Calculated properties

Ac₂PI (R3̄m, no. 166); r2SCAN, harmonic; min ω_opt(Γ) (r2SCAN, < 0 if imaginary): 73 cm⁻¹; r2SCAN wavenumber of the highest optical mode at Γ excluding the non-analytical term: 276 cm⁻¹; ω_min at cell-doubling q-points (r2SCAN, negative if imaginary): 33 cm⁻¹; r2SCAN imaginary soft-mode frequency (most negative value, 0 if none): 0 cm⁻¹; upper limit of the r2SCAN phonon spectrum: 278 cm⁻¹; average phonon frequency ⟨ω⟩ calculated with r2SCAN: 119 cm⁻¹
Cu3Sn4Se2I7 (P3m1); a learned potential, harmonic, on a structure that the potential relaxed and DFT didn't; lowest zone-center optical phonon frequency (MLIP, imaginary shown as negative): -13 cm⁻¹; highest Γ-point phonon frequency without LO-TO splitting (machine-learning potential): 173 cm⁻¹; lowest cell-doubling zone-boundary phonon frequency (MLIP, imaginary modes shown as negative): -13 cm⁻¹; MLIP minimum phonon frequency ω_min (negative if imaginary, otherwise 0): -13 cm⁻¹; upper limit of the phonon spectrum predicted by an ML potential: 185 cm⁻¹
NaAu(IO3)4 (C2); r²SCAN; E_form: -0.42 eV per atom
Be₇PtIr₄ (P4/mmm, no. 123); GGA-PBE; minimum plasma frequency over all directions: 2.99 eV; ωp (maximum over directions): 7.39 eV; rms electron velocity at the Fermi level: 7.60 10⁵ m/s; resistivity scaling figure of merit ρ0 × λ: 10.1 10⁻¹⁶ Ω m²; resistivity × electron MFP, best axis: 7.3 10⁻¹⁶ Ω m²; resistivity times electron mean free path along the axis where the product is largest: 43.0 10⁻¹⁶ Ω m²
Mo₂CClF (P3m1, no. 156); vdW-DF-cx; E_form: -0.82 eV per atom
Tl₉SbTe₃S₃ (P1, no. 1); r2SCAN+rVV10; static εr: 35.8
ScI₂ (P3̄m1, no. 164); r2SCAN+rVV10; E_form: -1.28 eV per atom
BiPd₅CsS₂ (P4/mmm, no. 123); r2SCAN+rVV10; E_form: -0.53 eV per atom
Cd₃Ba₂Sb₄ (C222, no. 21); r²SCAN; volume: 32.5 A^3/atom
Pd₂KO₃ (R3̄m, no. 166); r²SCAN; ion-clamped dielectric constant: 5.67; lowest optical phonon frequency at Γ: 100 cm⁻¹; highest Γ-point phonon frequency including LO–TO splitting: 600 cm⁻¹; lowest polar phonon frequency: 100 cm⁻¹; static birefringence Δn(0): 1.06
Zn₆AgMo (Fm3̄m, no. 225); r²SCAN; mass per unit volume: 8.52 g/cc; cohesive energy Ec: 2.20 eV per atom; density of states at the Fermi energy: 0.157 per eV per atom
vacancy-ordered double perovskite PtCs₂Cl₆ (Fm3̄m, no. 225); HSE; computed Eg: 3.31 eV [observed: optical gap = 2.16 eV (powder)]
ThCl₂ (P3̄m1, no. 164); r2SCAN+rVV10, for the best-conducting or the mean polarisation; energy of the first plasmon for the polarisation of highest conductivity or averaged over polarisations: 2.53 eV
MnMgBr₆ (R3, no. 146); r2SCAN+rVV10; E_form: -1.10 eV per atom
PtYSr (Pnma, no. 62); r²SCAN; smallest principal plasma frequency ħω_p: 1.80 eV; solar absorptance αs (flat surface): 48 %; negative of the ratio of the real to the imaginary part of the permittivity at 633 nm: 0.40; spectral reflectance at 633 nm: 57 %; daylight transmittance at a film thickness of 10 nm: 44 %; polarization-dependent reflectance difference (633 nm): 7 points
RuIrO4 (Cmmm); r²SCAN; magnetization M: 0.00 μ_B/atom
TaAlZn₂N₄ (I4̄, no. 82), temperature: 300, grain: 20; GGA-PBEsol; phonon thermal conductivity κph in the best heat-conducting direction at 300 K (Boltzmann transport, PBEsol functional): 46.87 W/(m K); smallest principal value of the PBEsol BTE lattice thermal conductivity tensor at 300 K: 43.41 W/(m K); max/min anisotropy ratio of κ_lat at 300 K from Boltzmann transport calculations using the PBEsol functional: 1.08; orientation-averaged κph at 300 K with all elements monoisotopic, from PBEsol Boltzmann transport: 46.29 W/(m K); mean frequency-normalised phonon broadening at 300 K from Boltzmann transport with the PBEsol functional: 1.0 %; phonon mean free path at 50% cumulative lattice thermal conductivity at 300 K (BTE, PBEsol): 240.6 nm
K₃SbSe₄ (I4̄3m, no. 217); r2SCAN+rVV10; phonon-screened binding energy Eb of the lowest-energy exciton: 0.2038 eV; ground-state exciton radius with lattice screening: 5.9 angstrom; 90th-percentile phonon energy weighted by contribution to ionic screening: 31 meV; relative decrease in lowest-exciton binding energy from ionic screening: 26 %; direct-exciton binding energy Eb divided by the energy ħω of the highest polar modes: 6.49
LuBr2F (Immm); HSE; computed Eg: 5.06 eV
CaInBr3 (Cmcm); r²SCAN; ion-clamped dielectric constant: 3.92; min. optical phonon freq.: 18 cm⁻¹; highest vibrational frequency: 243 cm⁻¹
CaH (P4/nmm, no. 129); vdW-DF3-opt2; E_form: -0.48 eV per atom
HfLuO₃F (P2₁, no. 4); r²SCAN; volume: 12.2 A^3/atom
SbAsO₄ (P2₁/m, no. 11); DD-RSH-CAM with spin-orbit coupling; computed Eg: 5.98 eV
BaSbS₃ (P2₁/c, no. 14); r2SCAN with independent particles and HSE06's gap, at long wavelengths; static birefringence Δn (IPA): 0.059; long-wavelength refractive index (IPA): 2.30